Ba3Fe2O5Br2 (I213): theory against experiment

Volume: calculated: r2SCAN+U 21.44 Å³/atom; r2SCAN+rVV10 21.06 Å³/atom; r2SCAN+U+rVV10 21.13 Å³/atom | lab: 20.86 Å³/atom (diffraction)